{"compound": "cubic perovskite RuBaO3", "space_group": "Pm-3m", "system": "under 8 GPa", "method": "DFT (PBEsol)", "magnetization M [μB per atom]": 0.20, "lab value": "RuBaO3 (3C cubic perovskite, Pm-3m) at ambient pressure: saturation moment per atom 0.16 μB"}
{"compound": "GaBaCuF6", "space_group": "P312", "method": "r²SCAN+D3(BJ)", "remark": "doubtful: it includes the strain energy of another functional's geometry", "ΔEf [eV per atom]": -2.88}
{"compound": "Cs2TeSe2", "space_group": "Cmc21", "method": "PW91", "conduction-band effective mass [m₀]": 0.53}
{"compound": "AlGaIn2O6", "space_group": "Cm", "system": "applied [100]–[010] shear of +2.25%", "method": "HSE06@PBE", "calculated Eg [eV]": 2.99}
{"compound": "RuMo", "space_group": "P4/mmm", "system": "with the lattice vectors of NbRu", "method": "DFT (PBE)", "density of electronic states g(E) within roughly 0.2 eV on either side of the Fermi level [states/eV per atom]": 1.683, "average Fermi velocity [10⁵ m/s]": 3.803}
{"compound": "Mg2PtSi", "space_group": "P63/mmc", "method": "PET-OMAD-S (machine-learned potential)", "mean atomic volume [Å^3/atom]": 16.7, "lab value": "volume 16.73 Å³/atom (diffraction)"}
{"compound": "wurtzite GeC", "space_group": "P63mc", "system": "under 3 GPa", "method": "HSE06@PBE", "calculated Eg [eV]": 3.27}
{"compound": "AlScYN3", "space_group": "P2/c", "system": "under 15 GPa", "method": "DFT (PBEsol)", "a-axis lattice constant [Å]": 7.593, "unit-cell parameter b [Å]": 6.199, "c lattice constant [Å]": 5.403, "density [g/cm3]": 5.299, "average nearest-neighbour interatomic distance [Å]": 2.123, "minimum first-shell distance around Al [Å]": 2.026}
{"compound": "BiNb", "space_group": "I41md", "method": "PET-MAD-S 1.6 (machine-learned potential)", "ΔEf [eV per atom]": 0.18}
{"compound": "TiNbN2", "space_group": "P-6m2", "method": "MACE-MPA-0 (machine-learned potential)", "ΔEf [eV per atom]": -1.43}
{"compound": "Ni2GeSi", "space_group": "Pmn21", "system": "+1.5% biaxial strain in the (001) plane", "method": "PET-MAD-S 1.6 (machine-learned potential)", "strain energy [meV per atom]": 3.592, "direction-averaged in-plane stress σip (positive for tension) [GPa]": 2.967}
{"compound": "Ti2SrBaO6", "space_group": "I4mm", "system": "(001) biaxial strain, ε = -2.4%", "method": "r2SCAN meta-GGA", "strain energy [meV per atom]": 14.94, "direction-averaged in-plane stress σip (positive for tension) [GPa]": -7.793}